Crystal, Symmetry, Case, Functional, Remark, Result, expt.
Ga4AlP2As3, I-4m2, -, PET-OMat-S (machine-learned potential), -, wavenumber of the lowest-lying optical phonon at the Brillouin zone centre (negative if imaginary) 61.45 cm^-1, -
ordered Hf₀.₅Ti₀.₅N, P-3m1, -, PET-OMat-S (machine-learned potential), without LO-TO splitting, top zone-centre optical mode 507 cm^-1, -
Ga5Al3N8, P3m1, +0.5% uniaxial strain along [1-100], PET-MAD-S 1.6 (machine-learned potential), -, energy relative to the unstrained structure 0.292 meV/atom; uniaxial tensile stress (negative in compression) 1.621 GPa, -
AuAlZr₂O₆, Pmm2, pressurized to 5 GPa, HSE06@PBE, -, "calculated direct gap Eg,dir 1.953 eV", -
MgSnS2, P-6m2, -, rev-vdW-DF2, -, density 2.937 g/cm³; mean nearest-neighbour (NN) spacing 2.508 Å; cell parameter a 4.024 Å; c-axis lattice parameter 16.70 Å; average distance from the Mg site to its 3 nearest neighbors 2.337 Å, -
Ba₂SrTi₃O₉, Pmm2, -1% axial strain in the [100] direction, PBE, -, V/N 13 Å^3/atom, -
Nb2CN, Imm2, +3% biaxial strain in the (010) plane, PBE, -, electronic density of states near the Fermi level (within about 0.2 eV) 0.555 states/eV per atom; average Fermi velocity 3.245 10⁵ m/s; energy relative to the unstrained structure 38.89 meV/atom; ⟨σ∥⟩ (tension positive) 17.67 GPa, -
ordered CdS₀.₄Se₀.₄Te₀.₂, R3m, -, LDA, -, V/N 27 Å^3/atom, -
Sr₂TiSnO₆, I4/m, -, PBE+U, -, "calculated direct gap Eg,dir 2.595 eV", -
AlBP2, P3m1, "+2% biaxial strain in the (0001) plane, other dimensions held", PBE, -, hole effective mass mh* harmonically averaged over directions 0.417 mₑ, -
Zr6Co7Al16, Fm-3m, -0.5% uniaxial strain along [001], PBEsol, -, V/N 15 Å^3/atom, -
cubic double perovskite Sr₂ZnMoO₆, -, pressurized to 2.5 GPa, PET-MAD-S 1.6 (machine-learned potential), -, V/N 12 Å^3/atom, Sr2ZnMoO6 (I4/m) at ambient pressure: volume = 12.46 Å³/atom (diffraction)
Ti₂Ta₂Co₅Ni, P4mm, -1% axial strain in the [001] direction, PBEsol, -, average strain perpendicular to the loading direction 0.405 %, -
ordered Cd₀.₆Hg₀.₄S₀.₆Se₀.₄, R3m, "-1.5% equibiaxial strain in (0001), other strain components zero", PBE, without LO-TO splitting, top zone-centre optical mode 278 cm^-1, -
Y₃NbO₇, Cmmm, pressurized to 10 GPa, PBE, -, V/N 13 Å^3/atom, -
TlTaO₃, Pbcm, -, PBEsol, -, density 8.138 g/cm³; mean nearest-neighbour (NN) spacing 1.976 Å; cell parameter a 6.175 Å; average distance from the Ta site to its 4 nearest neighbors 1.861 Å, -